DFT results

When SnAg2Cu (#12) is calculated with DFT-PBEsol, the lattice parameter along the a axis is 5.666 Å, the b-axis lattice constant is 5.674 Å, the c-axis lattice parameter is 4.183 Å, the ρ is 9.830 g/cm³, the nearest-neighbor distance averaged over all atoms is 2.833 Å and the mean nearest-neighbour (NN) distance of copper for a coordination number of 12 is 2.876 Å.
When Co2WTa3 (#42) is calculated with DFT-r2SCAN, the lattice parameter along the a axis is 4.902 Å, the b-axis lattice constant is 8.603 Å, the c-axis lattice parameter is 8.501 Å, the ρ is 15.65 g/cm³ and the nearest-neighbor distance averaged over all atoms is 2.536 Å.
We ran DFT-r2SCAN on Sr2GeSe4 (Ama2) (-0.75% biaxial strain in the (001) plane) and found that its lattice parameter along the a axis is 10.28 Å, its b-axis lattice constant is 10.58 Å, its c-axis lattice parameter is 7.497 Å, its ρ is 4.589 g/cm³, its nearest-neighbor distance averaged over all atoms is 2.554 Å and its minimum distance from Se to its nearest neighbors is 2.362 Å. In experiments on Sr2GeSe4 (Ama2), a = 10.284, b = 10.543, c = 7.411 Å (X-ray diffraction, on the paper's own axes). In experiments on unstrained Sr2GeSe4 (orthorhombic, Ama2), the density is 4.66 g/cm³ (calculated from lattice parameters).
When Bi2ScNaO6 (#146) (-1.5% (0001) biaxial strain) is calculated with DFT-r2SCAN, the lattice parameter along the a axis is 5.520 Å, the c-axis lattice parameter is 15.74 Å, the ρ is 6.979 g/cm³, the nearest-neighbor distance averaged over all atoms is 2.119 Å, the minimum distance from Bi to its nearest neighbors is 2.076 Å and the first-shell Bi bond distance (max.) is 2.436 Å.
We ran DFT-r2SCAN on HfScN (#187) and found that its lattice parameter along the a axis is 3.163 Å, its c-axis lattice parameter is 10.70 Å, its ρ is 8.509 g/cm³ and its nearest-neighbor distance averaged over all atoms is 2.364 Å.
When MgNi (R-3m) is calculated with DFT-r2SCAN, the lattice parameter along the a axis is 4.963 Å, the c-axis lattice parameter is 12.06 Å, the ρ is 4.819 g/cm³ and the nearest-neighbor distance averaged over all atoms is 2.602 Å.
When Al2GaB2N5 (#160) (-2.25% (0001) biaxial strain) is calculated with DFT-PBEsol, the lattice parameter along the a axis is 2.852 Å, the c-axis lattice parameter is 36.16 Å, the ρ is 4.213 g/cm³, the nearest-neighbor distance averaged over all atoms is 1.677 Å, the minimum distance from N to its nearest neighbors is 1.503 Å and the first-shell N bond distance (max.) is 1.928 Å.
We ran DFT-r2SCAN on ZrHf2CN2 (#139) and found that its lattice parameter along the a axis is 3.238 Å, its c-axis lattice parameter is 13.82 Å, its ρ is 11.19 g/cm³ and its nearest-neighbor distance averaged over all atoms is 2.273 Å.
We ran DFT-r2SCAN on Hg3CdSTe3 (#160) and found that its lattice parameter along the a axis is 9.042 Å, its c-axis lattice parameter is 11.14 Å, its ρ is 7.130 g/cm³ and its nearest-neighbor distance averaged over all atoms is 2.685 Å.
We ran DFT-PBEsol on TbRu2B2 (I4/mmm) and found that its lattice parameter along the a axis is 3.883 Å, its c-axis lattice parameter is 9.192 Å, its ρ is 9.168 g/cm³ and its nearest-neighbor distance averaged over all atoms is 2.293 Å.
When LuBa2PO6 (#225) is calculated with DFT-r2SCAN, the lattice parameter along the a axis is 7.961 Å, the ρ is 7.590 g/cm³, the nearest-neighbor distance averaged over all atoms is 2.017 Å, the minimum distance from Ba to its nearest neighbors is 2.824 Å and the first-shell Ba bond distance (max.) is 2.824 Å.
We ran DFT-r2SCAN on CuLa3O6 (#10) and found that its lattice parameter along the a axis is 3.983 Å, its b-axis lattice constant is 5.605 Å, its c-axis lattice parameter is 6.849 Å, its ρ is 6.439 g/cm³, its nearest-neighbor distance averaged over all atoms is 2.100 Å and its cell angle beta (conventional cell) is 103.6 degrees.